We ran HISS on Sc6WSb2 (space group P31m) and found that its calculated gap between filled and empty levels is 0.000 eV. We ran r2SCAN on a neutral vacancy on the Au sublattice (V_Au) (site 7 of 7) in MnAu14Ge (space group Amm2) (32-atom cell, μi = μi(pure element)) and found that its formation energy is 0.33 eV. When a Si dopant on a P site (Si_P) in KMoPO5Cl (space group P4/nmm) (sublattice concentration 1/4) is calculated with PBEsol, the substitution energy is -1.27 eV. When the RuCu5 (100) surface (space group C2/m) (11.5 Å thick film) is calculated with r2SCAN, the surface energy is 1.80 J/m2. We ran PBEsol+DMFT on Zr2NiP2 (space group P6_3/mmc) and found that its largest lasting moment of a d shell in the paramagnet is 0.022 μB, its largest instantaneous moment of a d shell is 0.959 μB and its mass enhancement of the quasiparticles is 1.024. When a film, in (100) orientation, of HfAu4Ga (t_film ≈ 7 Å, surface ∥ parent {110}_tet) is calculated with r2SCAN (remark: doubtful), the density of states within about 0.2 eV of the Fermi level is 0.426 states/eV per atom. When the (11-20) surface of KNaGe2As2 (space group P3m1) (7.6 Å film) is calculated with HSE06, the surface energy is 0.46 J/m2. We ran PBEsol on the (100) surface of TiIrCoGe (space group I-4m2) (7.7 Å film) and found that its surface energy is 2.45 J/m2. We ran mTASK on the (110) surface of AgIn4 (space group I4/m) (9.8 Å film) and found that its calculated band gap is 0.00 eV. When a neutral vacancy on the Ga sublattice (V_Ga) (5-fold site) in Ca3Pt2Ga9 (space group C2/m) (periodic cell with 28 atoms) is calculated with r2SCAN, the mean outward shift of the defect site's first shell of neighbours is -0.027 Å and the largest shift of a host atom is 0.388 Å. When a neutral vacancy on the Zn sublattice (V_Zn) (next to 2 S and 2 Te) in Zn3S2Te (space group Imm2) (30-atom cell, μi = μi(pure element)) is calculated with PET-OMat-S (machine-learned potential), the formation energy is 2.09 eV. When a neutral vacancy on the S sublattice (V_S) (3-fold site) in BaScAuS3 (space group Cmcm) (periodic cell with 36 atoms) is calculated with GW (G0W0@r²SCAN), the calculated widest gap near the Fermi level is 2.291 eV and the calculated gap between filled and empty levels is 2.291 eV. We ran LDA on a two-dimensional structure of YSI and found that its electron affinity is 4.13 eV. We ran r²SCAN+D4 on the K2Hg2AsSb (11-20) surface (space group P3m1) (4.7 Å thick film) and found that its ionization potential is 3.40 eV. When Ti4Cr3N7 (space group I4mm) is calculated with PBEsol (remark: not the ground state), the lattice constant a is 2.944 Å and the lattice constant c is 28.93 Å. We ran BEEF-vdW on a neutral Fe antisite on the Ni site (Fe_Ni) in FePtNi2 (space group P4/mmm) (periodic cell with 32 atoms) and found that its density of states within about 0.4 eV of the Fermi level is 0.887 states/eV per atom, its spin polarisation near the Fermi level is -58.26 %, its net spin moment of the cell is 40.19 μB and its largest spin moment on one atom is 3.017 μB. We ran PET-OMAD-S (machine-learned potential) on the Sc5Ir4Ga (110) surface (space group P4/mmm) (9.1 Å thick film) and found that its surface energy is 1.73 J/m2. We ran HISS+SOC on the Cs2Al2P2S (110) surface (space group C2/m) (11.2 Å thick film) and found that its ionization potential is 3.79 eV. When Co4PdPt5Ni2 (space group P1) is calculated with EAM (force field), the volume is 12.9 Å³/atom. We ran PBEsol on TiNi3Zn2 (space group P4/mmm) and found that its volume is 12.0 Å³/atom. When the Sc2AlSi2 (100) surface (space group P4/mbm) (9.8 Å thick film) is calculated with HSE06 (remark: doubtful), the density of states within about 0.2 eV of the Fermi level is 0.489 states/eV per atom. When Yb2Ni12P7 (P-6) is measured, a = 9.051, c = 3.658 Å (diffraction). We ran r2SCAN on Yb2Ni12P7 (space group P-6) and found that its lattice constant a is 8.985 Å and its lattice constant c is 3.629 Å. We ran vdW-DF3-opt2 on Sb substituting for Se in CuAlSeTe (space group I212121) (1 in 8) (remark: doubtful: it includes the strain energy of another functional's geometry) and found that its substitution energy is 1.69 eV. When LaY3Bi2AsTe (space group C2/m) is calculated with MACE-MPA-0 (machine-learned potential), the shear modulus (Hill average) is 33.05 GPa, the Young's modulus (Hill average) is 82.84 GPa, the highest zone-centre vibration of the computed cell is 173.8 cm⁻¹, the energy of mixing from La4Bi2AsTe and Y4Bi2AsTe in the P2/m structure is 22.50 meV/atom, the Poisson's ratio (Hill average) is 0.253 and the longitudinal speed of sound in a polycrystal is 3.789 km/s. We ran B1WC on Pt4Ag2Se3S3 (space group P3m1) and found that its energy of mixing from Pt2AgSe3 and Pt2AgS3 in the P-3m1 structure is 8.394 meV/atom. When a neutral I antisite on the vanadium site (I_V) in a sheet of MgVI4 (periodic cell with 36 atoms) is calculated with HSEsol, the ionization potential is 5.93 eV. We ran HSE06 on MnFe2Pt (space group I4/mmm) (remark: not the ground state) and found that its calculated band gap is 0.00 eV. When MgZn3W4O16 (space group C2) is calculated with HSE06, the formation energy is -2.09 eV/atom. When a Pt dopant on a Cu site (Pt_Cu) in Co3CuAl4 (space group P2/m) (sublattice concentration 1/4) is calculated with MS-PBEl (remark: doubtful: it includes the strain energy of another functional's geometry), the substitution energy is -1.44 eV. We ran PBEsol on RuIrCu (space group P4/nmm) (remark: without LO-TO splitting) and found that its highest zone-center phonon is 250 cm-1. When Ba4Ti4P7N (space group I-42m) is calculated with MACE-MPA-0 (machine-learned potential), the shear modulus (Hill average) is 17.48 GPa, the Young's modulus (Hill average) is 47.25 GPa, the highest zone-centre vibration of the computed cell is 418.9 cm⁻¹, the energy of mixing from BaTiN2 and BaTiP2 in the P4/nmm structure is 50.68 meV/atom, the Poisson's ratio (Hill average) is 0.352 and the longitudinal speed of sound in a polycrystal is 4.305 km/s. When WNi3 (space group P6_3/mmc) is calculated with SevenNet-0 (machine-learned potential), the volume is 11.9 Å³/atom.